DFT results

Sn₂CuIn [#187] by DFT-PBE (remark: doubtful) -> mean Fermi velocity 10.43 10⁵ m/s
Ga₂AlP₂As [#119] by HSE06@PBE -> calculated band gap 2.14 eV
BaMg₂P₂ [#164] by PET-OMAD-S (machine-learned potential) -> formation energy -0.94 eV per atom
FeAg [#123] by PW91 -> density of states within about 0.4 eV of the Fermi level 0.885 states/eV per atom, spin polarisation near the Fermi level -65.68 %, largest spin moment on one atom 2.745 μB
Re [Im-3m] by DFT (LDA) -> density of states within about 0.2 eV of the Fermi level 1.007 states/eV per atom, mean Fermi velocity 7.612 10⁵ m/s, Drude plasma energy (mean over directions) 11.05 eV, resistivity times mean free path, ρλ (mean over directions) 3.491 10⁻¹⁶ Ω m²
WNbC₂ [#25], on the lattice of WVC2 by DFT-PBEsol -> electron-phonon coupling constant λ 0.511, electrons' mean free path at 300 K 5.986 nm
InAl₂SbAs₂ [#119] by DFT (r2SCAN) -> volume 26.8 Å³ per atom
GeS [#160] by DFT-PBEsol (remark: without LO-TO splitting) -> highest zone-center phonon 149 cm⁻¹
rock-salt CaTe [#225], at 0.5 GPa by DFT-PBEsol -> bulk modulus 43 GPa; vs measured: CaTe (Fm-3m): bulk modulus 41.8 GPa (high-pressure X-ray diffraction)
ZrN [#225], on the lattice of TiN by rev-vdW-DF2 (remark: without LO-TO splitting) -> highest zone-center phonon 729 cm⁻¹
hexagonal diamond Si [#194], at 2 GPa by DFT-PBEsol (remark: doubtful) -> mean lattice thermal conductivity at 300 K 94.40 W/(m K), lattice thermal conductivity across the c axis at 300 K 100.2 W/(m K), lattice thermal conductivity along the c axis at 300 K 82.71 W/(m K), mean lattice thermal conductivity at 300 K with a single isotope of each element 99.17 W/(m K); vs measured: Si (Fd-3m) at ambient pressure: thermal conductivity 156 W/(m K) (300 K, handbook value); Si (diamond cubic, Fd-3m) at ambient pressure: thermal conductivity 150 W/(m K) (300 K); Si (diamond, Fd-3m) at ambient pressure: thermal conductivity 148 W/(m K)
Pd₃Cu₃Sn₂ [#187] by DFT-PBE -> density of states within about 0.2 eV of the Fermi level 0.435 states/eV per atom
Ga₂AlNP₂ [#44] by DFT-PBEsol -> volume 16.6 Å³ per atom
cubic ZnTe, -0.5% biaxial strain in the (110) plane by RPBE -> hole mass (harmonic mean over directions) 0.212 m_e; vs measured: unstrained ZnTe (F-43m): hole mass 0.6 m_e (300 K)
B₃N₂As [#119], -2% uniaxial strain along [100] by DFT-PBEsol -> volume 8.0 Å³ per atom
CoOsAl2 [P4/mmm] by DFT-PBEsol -> density of states within about 0.4 eV of the Fermi level 0.697 states/eV per atom, shear modulus (Hill average) 120.9 GPa, Young's modulus (Hill average) 306.9 GPa, highest zone-centre vibration of the computed cell 425.2 cm⁻¹, energy of mixing from OsAl and CoAl in the Pm-3m structure 19.10 meV/atom, Poisson's ratio (Hill average) 0.269
TaTiC2 [P4/mmm] by DFT (r2SCAN) -> phonon-limited resistivity at 300 K 15.3 μΩ cm
gamma-TiCu [P4/nmm], at 3 GPa by DFT-PBEsol -> change in volume -1.937 %
BN [#187], at 6 GPa by GFN1-xTB (tight binding) -> volume 7.7 Å³ per atom; vs measured: BN (F-43m) at ambient pressure: volume 5.91 Å³/atom (diffraction)
rock-salt KCl by DFT (LDA) -> shear modulus (Hill average) 11.86 GPa, Young's modulus (Hill average) 30.63 GPa, elastic constant C11 60.04 GPa, elastic constant C12 6.73 GPa, elastic constant C44 6.41 GPa; vs measured: shear modulus 9.51 GPa (isotropic average of measured elastic constants), Young's modulus 25 GPa (cubic, polycrystal, 293 K), C11 40.7 GPa (cubic, 298 K), C12 6.98 GPa (single crystal, 295 K), C44 6.2 GPa (rock-salt, single crystal, 293 K)
B19 WIr [Pmma], +1.5% biaxial strain in the (001) plane, other dimensions held by DFT (r2SCAN) -> density of states within about 0.2 eV of the Fermi level 0.599 states/eV per atom, mean Fermi velocity 5.900 10⁵ m/s, Drude plasma energy (mean over directions) 6.471 eV, resistivity times mean free path, ρλ (mean over directions) 7.796 10⁻¹⁶ Ω m², energy relative to the unstrained cell 17.67 meV/atom, mean in-plane stress, positive in tension 12.27 GPa
YGaN2 [P3m1], -1.5% biaxial strain in the (11-20) plane by HSE06@PBE -> calculated smallest direct gap 2.146 eV
half-Heusler TiCoSb [F-43m], at 2 GPa by DFT (LDA) -> volume 15.8 Å³ per atom
otavite (CdCO3) [R-3c] by PET-OMAD-S (machine-learned potential) -> volume 11.4 Å³ per atom; vs measured: volume 11.39 Å³/atom (diffraction)
half-Heusler ScNiBi [F-43m] by hybrid DFT (HSE06) -> calculated band gap 0.28 eV
hexagonal La2O2S [P-3m1], +1.5% biaxial strain in the (0001) plane by DFT-PBE -> electron effective mass 1.04 electron masses
AlIn₂P₂As [#119] by DFT-PBEsol (remark: doubtful) -> mean electronic relative permittivity 11.23, mean lattice thermal conductivity at 300 K 18.38 W/(m K), lattice thermal conductivity across the c axis at 300 K 21.50 W/(m K), mean lattice thermal conductivity at 300 K with a single isotope of each element 18.41 W/(m K), long-wavelength refractive index (mean over directions) 3.351
Janus SnSSe [P3m1] by PBE+D3(BJ) -> lattice constant a 3.753 Å, lattice constant c 5.891 Å, density 5.308 g/cm³, mean distance to the nearest neighbour 2.643 Å, shortest distance from S to its first shell of neighbours 2.615 Å, longest distance from S to its first shell of neighbours 2.615 Å
CdHgSeTe [#156] by DFT (LDA) -> volume 30.2 Å³ per atom
SrMg₂Sb₂ [#164] by PET-MAD-S 1.6 (machine-learned potential) -> volume 30.3 Å³ per atom; vs measured: volume 29.96 Å³/atom (diffraction)
rock-salt PbSe [#225], +1.2% uniaxial strain along [001] by DFT (r2SCAN) -> electron effective mass 0.15 electron masses; vs measured: unstrained PbSe (Fm-3m): electron mass 0.3 m_e (average weighted mass)
SiSe₂ [#154] by DFT-PBEsol -> elastic constant C13 9.34 GPa, elastic constant C33 96.84 GPa, elastic constant C44 19.34 GPa, Poisson's ratio (Hill average) 0.323, longitudinal speed of sound in a polycrystal 3.212 km/s, transverse speed of sound in a polycrystal 1.644 km/s